Simulation summary

We ran DFT (PBEsol) on SnHfSi2O7 (space group C2) and found that its lowest optical phonon at the zone centre (negative if imaginary) is 48.86 cm⁻¹, its mean electronic relative permittivity is 4.129 and its long-wavelength refractive index (mean over directions) is 2.032. We ran DFT (PBEsol) on ZrTi2Pt3Si3 (space group P3m1) (-2% biaxial strain in the (0001) plane) and found that its static permittivity is 22. When magnesium indium selenide (space group I-4) is calculated with PET-MAD-S 1.6 (machine-learned potential), the energy of formation is -0.9 eV per atom. We ran HSE06 hybrid DFT on Ge2NiF6 (space group P-3) and found that its calculated band gap is 4.9 eV. When cadmium zinc sulfide (CdZn3S4) (space group R3m) is calculated with PET-MAD-S 1.6 (machine-learned potential), the mean lattice thermal conductivity at 300 K is 9.270 W/(m K), the lattice thermal conductivity across the c axis at 300 K is 11.03 W/(m K), the lattice thermal conductivity along the c axis at 300 K is 5.758 W/(m K) and the mean lattice thermal conductivity at 300 K with a single isotope of each element is 9.775 W/(m K). We ran HSE06 hybrid DFT on Ti3Mn intermetallic (space group Immm) and found that its energy of formation is 0.2 eV per atom. When Sr2CaO2ClBr (space group I4mm) is calculated with DFT (PBEsol), the volume is 21 Å³ per atom. When Ti2SiAsTe2 (space group P-4m2) is calculated with HSE06+D3(BJ), the density of states within about 0.2 eV of the Fermi level is 0.271 states/eV per atom, the shear modulus (Hill average) is 55.81 GPa, the Young's modulus (Hill average) is 134.1 GPa, the elastic constant C11 is 208.1 GPa, the elastic constant C12 is 64.00 GPa and the elastic constant C13 is 44.45 GPa. When ZnCdI4 (space group P2221) (on the lattice of ZnCdAt4) is calculated with HSE06 hybrid DFT, the calculated smallest direct gap is 3.710 eV. When VMo3 (space group Immm) is calculated with PET-MAD-S 1.6 (machine-learned potential), the volume is 15 Å³ per atom. When VNiC (space group P-62m) (on the lattice of TiNiC) is calculated with r2SCAN+rVV10, the density of states within about 0.2 eV of the Fermi level is 0.583 states/eV per atom, the spin polarisation near the Fermi level is 39.25 % and the largest spin moment on one atom is 0.534 μB. We ran AK13 on potassium indium chloride (KInCl3) (space group R3) ((0001) biaxial strain, ε = +0.5%) and found that its calculated smallest direct gap is 3.144 eV. When In2HfO5 (space group Cmcm) is calculated with r2SCAN meta-GGA, the energy of formation is -2.5 eV per atom. When KRbLaSbSe4 (space group P2/m) is calculated with DFT (PBEsol), the volume is 31 Å³ per atom. We ran rVV10 on calcium gallium sulfide (Ca2Ga2S5) (space group P-3m1) and found that its bulk modulus is 42 GPa. We ran r2SCAN meta-GGA on hafnium gallium nitride (Hf2GaN) (space group R3m) and found that its density of states within about 0.2 eV of the Fermi level is 0.317 states/eV per atom, its mean Fermi velocity is 5.644 10⁵ m/s, its Drude plasma energy (mean over directions) is 4.395 eV, its Drude plasma energy (in the basal plane) is 4.840 eV, its Drude plasma energy (along c) is 3.332 eV and its resistivity times mean free path, ρλ (mean over directions) is 15.91 10⁻¹⁶ Ω m². When In2C3N6 (space group C2/m) is calculated with r2SCAN meta-GGA (remark: without LO-TO splitting), the top optical phonon is 2124 cm⁻¹. When Sc2TiGeC (space group P4/mmm) is calculated with HSE06 hybrid DFT, the elastic constant C33 is 321.8 GPa, the elastic constant C44 is 86.18 GPa, the Poisson's ratio (Hill average) is 0.206, the longitudinal speed of sound in a polycrystal is 7.466 km/s, the transverse speed of sound in a polycrystal is 4.545 km/s and the elastic Debye temperature is 591.4 K. We ran optB86b-vdW+U on MoTlOCl4 (space group C2) and found that its largest spin moment on one atom is 0.933 μB. When yttrium scandium indium nitride (YScIn2N4) (space group R-3m) is calculated with r2SCAN meta-GGA, the volume is 13 Å³ per atom. We ran HSE06 hybrid DFT on cesium indium cadmium bromide (CsInCdBr6) (space group P312) and found that its calculated smallest direct gap is 3.933 eV. We ran r2SCAN meta-GGA on copper germanide (space group I4/mmm) and found that its resistivity from phonons at 300 K (in the basal plane) is 6.719 μΩ cm, its resistivity from phonons at 300 K (along c) is 9.151 μΩ cm, its electron-phonon coupling constant λ is 0.323 and its electrons' mean free path at 300 K is 13.16 nm. We ran DFT (PBEsol) on Ca2BiSb2 (space group Immm) (+1.2% biaxial strain in the (100) plane) and found that its density of states within about 0.2 eV of the Fermi level is 0.423 states/eV per atom, its energy relative to the unstrained cell is 1.674 meV/atom and its mean in-plane stress, positive in tension is 0.684 GPa. We ran optB86b-vdW on wolframite-type scandium niobate (space group P2/c) and found that its calculated band gap is 3.5 eV. Measurements on it find a band gap of 4.8 eV (monoclinic wolframite-type, powder, UV-vis diffuse reflectance). We ran SevenNet-0 (machine-learned potential) on copper germanide (Cu5Ge) (space group Cmmm) (remark: without LO-TO splitting) and found that its top optical phonon is 205 cm⁻¹. When BaIr2As2 (space group I4/mmm) is calculated with rev-vdW-DF2, the bulk modulus is 91 GPa. When Hf3SiO8 (space group I-42m) is calculated with GAM, the volume is 11 Å³ per atom. We ran PBE0 on strontium lanthanum ruthenium oxide (Sr2LaRuO6) (space group R-3) (remark: not the ground state) and found that its elastic Debye temperature is 386.3 K. We ran HSE06+D3 on 3R-MoSe2 (space group R3m) (-3% uniaxial strain along [11-20]) and found that its volume is 20 Å³ per atom. When magnesium peroxide (space group Pa-3) ((001) biaxial strain, ε = -0.5%) is calculated with MACE-MPA-0 (machine-learned potential), the volume is 10 Å³ per atom. We ran AK13 on PbZn3Se2Te2 (space group Amm2) and found that its mean electronic relative permittivity is 7.653 and its long-wavelength refractive index (mean over directions) is 2.766. We ran HSE06 hybrid DFT on Al2CTe (space group I-42d) and found that its calculated band gap is 1.4 eV.